[rigid-ion Morse (force field)] SrCaSn2O6 (space group I-42m, tetragonal) (remark: without LO-TO splitting): ω_max(Γ) = 862 cm^-1
[PBE] GeHfO4 (space group Cmmm, orthorhombic) (remark: without LO-TO splitting): ω_max(Γ) = 774 cm^-1
[PBE+D3(BJ)] InS (space group C2/m, monoclinic), (010)-plane biaxial strain: +1% (remark: without LO-TO splitting): ω_max(Γ) = 284 cm^-1; vs measured: unstrained InS (Pnnm): highest zone-centre phonon 317.6 cm⁻¹ (single crystal, 300 K, Raman scattering)
[PET-OMat-S (machine-learned potential)] NbMo (space group Cmmm) (remark: without LO-TO splitting): ω_max(Γ) = 233 cm^-1
[PBE] CsAuCuI3 (space group Ama2, orthorhombic) (remark: without LO-TO splitting): ω_max(Γ) = 130 cm^-1
[PET-OMat-S (machine-learned potential)] EuPbTe2 (space group R-3m) (remark: without LO-TO splitting): ω_max(Γ) = 102 cm^-1
[rSCAN] WS2, sheet, +1% uniaxial strain along the shortest lattice vector (remark: without LO-TO splitting): ω_max(Γ) = 437 cm^-1
[MACE-MPA-0 (machine-learned potential)] LaB12Sn (space group P4/mmm, tetragonal) (remark: without LO-TO splitting): ω_max(Γ) = 1211 cm^-1
[PBEsol] hexagonal NiTe, (0001)-plane biaxial strain: +0.5% (remark: without LO-TO splitting): ω_max(Γ) = 220 cm^-1
[SevenNet-l3i5+D3(BJ) (machine-learned potential)] As2Se3 (space group C2/m, monoclinic) (remark: without LO-TO splitting): ω_max(Γ) = 236 cm^-1
[GFN1-xTB (tight binding)] 2H-WSe2 (space group P63/mmc), +1% biaxial strain in the (0001) plane (remark: without LO-TO splitting): ω_max(Γ) = 307 cm^-1; vs measured: unstrained WSe2 (P63/mmc): highest zone-centre phonon 310 cm⁻¹ (resonant Raman scattering)
[PBEsol] chalcopyrite MgSiN2 (space group I-42d, tetragonal) (remark: without LO-TO splitting): ω_max(Γ) = 866 cm^-1; vs measured: MgSiN2 (wurtzite-derived orthorhombic, Pna21): highest zone-centre phonon 1026 cm⁻¹ (powder, Raman)
[Stillinger-Weber (force field)] Cd2HgTe3 (space group I-4m2, tetragonal), (001)-plane biaxial strain: -2.4% (remark: without LO-TO splitting): ω_max(Γ) = 204 cm^-1
[PET-OMat-S (machine-learned potential)] Hg2CuSn (space group Fm-3m) (remark: without LO-TO splitting): ω_max(Γ) = 75 cm^-1
[PET-OMat-S (machine-learned potential)] ordered Ga0.2Sc0.8N (space group R-3m, rhombohedral) (remark: without LO-TO splitting): ω_max(Γ) = 652 cm^-1
[PBEsol] AlInGa4As6 (space group Cm, monoclinic), (001)-plane biaxial strain: +1.2% (remark: without LO-TO splitting): ω_max(Γ) = 343 cm^-1